{"compound": "Hf₂Pt₃Se₅Te₅", "space_group": "Cm", "method": "LDA", "density of states within about 0.4 eV of the Fermi energy [states/eV per atom]": 0.322}
{"compound": "BaCaPtAl", "space_group": "R3m", "method": "AM05", "density of states within about 0.4 eV of the Fermi energy [states/eV per atom]": 0.848}
{"compound": "Fe₃Ga", "space_group": "Pm-3n", "system": "Mn on the Fe site, 1 of 24 replaced", "method": "r2SCAN+rVV10", "density of states within about 0.4 eV of the Fermi energy [states/eV per atom]": 0.601, "spin polarization P close to the Fermi level [%]": -34.23, "total spin magnetic moment of the cell [μB]": 61.01, "max. atomic spin moment ms [μB]": 3.171}
{"compound": "Ta₂W₂MoSi₁₀", "space_group": "Fmm2", "system": "vanadium on the Ta site (site 1 of 2), 1 of 6 replaced", "method": "HSE06", "density of states within about 0.4 eV of the Fermi energy [states/eV per atom]": 0.182}
{"compound": "Zr₃AlS", "space_group": "Cmcm", "method": "optB88-vdW", "density of states within about 0.4 eV of the Fermi energy [states/eV per atom]": 0.699}
{"compound": "V5S8", "space_group": "C2/m", "method": "optB86b-vdW", "density of states within about 0.4 eV of the Fermi energy [states/eV per atom]": 0.671, "spin polarization P close to the Fermi level [%]": 18.27, "max. atomic spin moment ms [μB]": 1.430, "observed": "ordered moment = 1.5 μB (for V, neutron diffraction)"}
{"compound": "Ta₃As", "space_group": "P1", "system": "neutral C interstitial, 32 atoms per supercell", "method": "r2SCAN+rVV10", "density of states within about 0.4 eV of the Fermi energy [states/eV per atom]": 0.516}
{"compound": "Hf3Zr3FeBi2", "space_group": "P-62m", "system": "Ta substituting for Zr, 16.7% Ta", "method": "PBEsol", "density of states within about 0.4 eV of the Fermi energy [states/eV per atom]": 0.850}